{"formula": "ordered Ba₀.₅Ca₀.₅ZrO₃", "sg": "#121", "xc": "MACE-MPA-0+D3(BJ) (machine-learned potential)", "average volume per atom [Å3/atom]": 14.2}
{"formula": "Mn-Co-Ni compound MnCoNi₂", "sg": "#47", "case": "ε_[001] = -1.5%, uniaxial", "xc": "CHGNet 0.3.0 (machine-learned potential)", "average volume per atom [Å3/atom]": 11.0}
{"formula": "iridium cobalt nickel silicide (Ir₂CoNiSi₄)", "sg": "#6", "xc": "MACE-MPA-0 (machine-learned potential)", "average volume per atom [Å3/atom]": 13.3}
{"formula": "SnCsClI₂", "sg": "#47", "case": "under biaxial strain of +0.5% in the (001) plane", "xc": "SevenNet-0 (machine-learned potential)", "average volume per atom [Å3/atom]": 44.5}
{"formula": "lead tin selenide (PbSnSe₂)", "sg": "#166", "xc": "PBEsol", "average volume per atom [Å3/atom]": 27.4}
{"formula": "HfSnO4", "sg": "P-4m2", "case": "at 3 GPa", "xc": "LDA", "average volume per atom [Å3/atom]": 10.7}
{"formula": "cadmium tin antimonide (CdSnSb₂)", "sg": "#122", "case": "under biaxial strain of +1.5% in the (001) plane", "xc": "r2SCAN", "average volume per atom [Å3/atom]": 35.4}
{"formula": "barium ruthenium niobium oxide (Ba₂RuNbO₆)", "sg": "#123", "case": "under biaxial strain of +1.5% in the (110) plane", "xc": "vdW-DF2", "average volume per atom [Å3/atom]": 14.9}
{"formula": "lanthanum silver zinc antimonide (La₂AgZnSb₄)", "sg": "#115", "xc": "RPBE", "average volume per atom [Å3/atom]": 27.9}
{"formula": "potassium bismuth oxide (KBiO₂)", "sg": "#166", "xc": "PBE+D3(BJ)", "average volume per atom [Å3/atom]": 17.7, "experiment": "KBiO2 (C2/c): volume = 18.92 Å³/atom (diffraction)"}
{"formula": "ordered Ge₀.₈₇₅Sn₀.₁₂₅", "sg": "#156", "xc": "PET-OMAD-S (machine-learned potential)", "average volume per atom [Å3/atom]": 24.2}
{"formula": "LaFeGa3", "sg": "P63/mmc", "xc": "PBE", "average volume per atom [Å3/atom]": 19.2}
{"formula": "PdIn", "sg": "Pm-3m", "case": "at 10 GPa", "xc": "PBEsol", "average volume per atom [Å3/atom]": 16.1}
{"formula": "Al2PSb", "sg": "R3m", "xc": "PBEsol", "average volume per atom [Å3/atom]": 24.6}
{"formula": "Cd8S5Se3", "sg": "P3m1", "xc": "PBE+D3(BJ)", "average volume per atom [Å3/atom]": 26.4}
{"formula": "α-quartz SiO2", "sg": "P3221", "xc": "PBEsol", "average volume per atom [Å3/atom]": 12.8, "experiment": "volume = 12.58 Å³/atom (diffraction)"}
{"formula": "SnGe", "sg": "F-43m", "xc": "LAK", "average volume per atom [Å3/atom]": 30.7}
{"formula": "ordered In₁.₅Al₀.₅NSb", "sg": "#35", "xc": "PBEsol", "average volume per atom [Å3/atom]": 22.1}
{"formula": "zirconium hafnium nitride (Zr₄Hf₃N₇)", "sg": "#12", "xc": "PET-MAD-S 1.6 (machine-learned potential)", "average volume per atom [Å3/atom]": 11.9}
{"formula": "Cd3Ga2O6", "sg": "R3m", "case": "-3% uniaxial strain along [11-20]", "xc": "PBE", "average volume per atom [Å3/atom]": 13.8}
{"formula": "titanium molybdenum platinum sulfide (TiMo₂PtS₈)", "sg": "#156", "xc": "GFN1-xTB (tight binding)", "remark": "doubtful: it relaxed to a cell whose proportions differ from the given one's by over 8%", "average volume per atom [Å3/atom]": 17.3}
{"formula": "fluorite TiO2", "sg": "Fm-3m", "case": "at 6 GPa", "xc": "LAK", "average volume per atom [Å3/atom]": 9.2, "experiment": "TiO2 (P42/mnm) at ambient pressure: volume = 10.39 Å³/atom (300 K, diffraction)"}
{"formula": "ordered InP₀.₅As₀.₅", "sg": "#115", "case": "under biaxial strain of -0.5% in the (001) plane", "xc": "PBE+D3(BJ)", "average volume per atom [Å3/atom]": 26.9}
{"formula": "nickel titanium lead oxide (Ni₄TiPbO₈)", "sg": "#216", "xc": "PBEsol", "remark": "not the ground state", "average volume per atom [Å3/atom]": 10.8}
{"formula": "RuNiSi4", "sg": "R-3m", "case": "at 2 GPa", "xc": "SevenNet-0 (machine-learned potential)", "average volume per atom [Å3/atom]": 14.1}
{"formula": "ordered HgS₀.₅Se₀.₅", "sg": "#156", "case": "under biaxial strain of -1.5% in the (0001) plane", "xc": "PBE", "average volume per atom [Å3/atom]": 28.4}
{"formula": "InAlO3", "sg": "P63/mmc", "case": "+2% biaxial strain in the (10-10) plane", "xc": "LDA", "average volume per atom [Å3/atom]": 10.9}
{"formula": "ReB₄ (rhenium tetraboride)", "sg": "#71", "case": "under biaxial strain of +2.25% in the (010) plane", "xc": "MACE-MPA-0 (machine-learned potential)", "average volume per atom [Å3/atom]": 8.7}
{"formula": "Pt-Cu-Sn compound PtCu₅Sn₆", "sg": "#12", "case": "under biaxial strain of +2% in the (001) plane", "xc": "MACE-MPA-0 (machine-learned potential)", "average volume per atom [Å3/atom]": 20.1}
{"formula": "Pd-Cu-Ni-Sn compound PdCuNiSn", "sg": "#216", "xc": "PBE", "average volume per atom [Å3/atom]": 14.8}
{"formula": "Sb₄PO₄Cl", "sg": "#12", "xc": "SevenNet-l3i5 (machine-learned potential)", "average volume per atom [Å3/atom]": 17.8}
{"formula": "SnSiO4", "sg": "P2", "xc": "rigid-ion Morse (force field)", "average volume per atom [Å3/atom]": 14.8}